Crystal  Symmetry  System  Theory  Remark  Result  experimental value
Mn5Tl2Al  I4/mmm  -  MACE-MPA-0 (machine-learned potential)  not the ground state; doubtful: it relaxed to a cell whose proportions differ from the given one's by over 8%  elastic stiffness coefficient c44 46.56 GPa; ν_H 0.319; longitudinal wave velocity of the polycrystalline aggregate 3.685 km/s; polycrystalline transverse sound velocity 1.899 km/s; Debye temperature (elastic) 252.6 K  -
NbCu  P4/nmm  -  SevenNet-l3i5 (machine-learned potential)  doubtful: the cell is unstable against strain in DFT  elastic stiffness coefficient c44 59.15 GPa; ν_H 0.383  -
hexagonal zinc telluride  P63mc  -  Stillinger-Weber (force field)  -  elastic stiffness coefficient c44 18.49 GPa; ν_H 0.327; longitudinal wave velocity of the polycrystalline aggregate 3.719 km/s; polycrystalline transverse sound velocity 1.887 km/s; Debye temperature (elastic) 206.5 K  ZnTe (F-43m): Poisson's ratio 0.3 (isotropic average of measured elastic constants), longitudinal speed of sound 3.8 km/s (298 K), Debye temperature 220 K
Mg2CdS2Te  P3m1  -  SevenNet-0 (machine-learned potential)  -  elastic stiffness coefficient c44 18.11 GPa; ν_H 0.363; longitudinal wave velocity of the polycrystalline aggregate 4.282 km/s; polycrystalline transverse sound velocity 1.985 km/s; Debye temperature (elastic) 239.3 K  -
ordered CdS0.8Te0.2  I-4  -  Stillinger-Weber (force field)  -  elastic stiffness coefficient c44 40.24 GPa; ν_H 0.242; longitudinal wave velocity of the polycrystalline aggregate 4.506 km/s; polycrystalline transverse sound velocity 2.628 km/s; Debye temperature (elastic) 291.2 K  -
Hf2NbMn3  R-3m  -  MACE-MPA-0 (machine-learned potential)  -  elastic stiffness coefficient c44 43.98 GPa; ν_H 0.345; longitudinal wave velocity of the polycrystalline aggregate 4.817 km/s; polycrystalline transverse sound velocity 2.345 km/s; Debye temperature (elastic) 312.9 K  -
Ti2TaMoNi2  P4mm  -  EAM (force field)  doubtful: it relaxed to a cell whose proportions differ from the given one's by over 8%  elastic stiffness coefficient c44 83.13 GPa; ν_H 0.341; longitudinal wave velocity of the polycrystalline aggregate 4.850 km/s; polycrystalline transverse sound velocity 2.381 km/s; Debye temperature (elastic) 321.4 K  -
K2CdSnCl6  R3  on the lattice of K2CdSnBr6  r²SCAN  -  elastic stiffness coefficient c44 -27.83 GPa  -
Al6Se5S  P3m1  -  PET-OMAD-S+D3(BJ) (machine-learned potential)  -  elastic stiffness coefficient c44 12.46 GPa; ν_H 0.270  -
TaMo6  I4/mmm  -  EAM (force field)  -  elastic stiffness coefficient c44 109.4 GPa; ν_H 0.304; longitudinal wave velocity of the polycrystalline aggregate 5.976 km/s; polycrystalline transverse sound velocity 3.171 km/s; Debye temperature (elastic) 419.5 K  -
Ta2Cd  I4/mmm  -  r²SCAN  -  elastic stiffness coefficient c44 103.9 GPa  -
MgBe3Se4  P-43m  -  GGA-PBEsol  -  elastic stiffness coefficient c44 42.19 GPa; ν_H 0.288; longitudinal wave velocity of the polycrystalline aggregate 5.373 km/s; polycrystalline transverse sound velocity 2.932 km/s; Debye temperature (elastic) 364.1 K  -
MnNi3  P63/mmc  -  PET-OMat-S (machine-learned potential)  -  elastic stiffness coefficient c44 67.76 GPa; ν_H 0.288; longitudinal wave velocity of the polycrystalline aggregate 5.702 km/s; polycrystalline transverse sound velocity 3.114 km/s; Debye temperature (elastic) 460.9 K  -
V2Cu5Pd  P-4m2  -  SevenNet-l3i5 (machine-learned potential)  -  elastic stiffness coefficient c44 63.63 GPa; ν_H 0.379; longitudinal wave velocity of the polycrystalline aggregate 4.782 km/s; polycrystalline transverse sound velocity 2.108 km/s; Debye temperature (elastic) 302.1 K  -
Ta4Co7Ag  R-3m  -  MACE-MPA-0 (machine-learned potential)  -  elastic stiffness coefficient c44 67.13 GPa; ν_H 0.343; longitudinal wave velocity of the polycrystalline aggregate 4.925 km/s; polycrystalline transverse sound velocity 2.409 km/s; Debye temperature (elastic) 339.6 K  -
SnSbAs2  R3m  -  rVV10  -  elastic stiffness coefficient c44 -8.86 GPa  -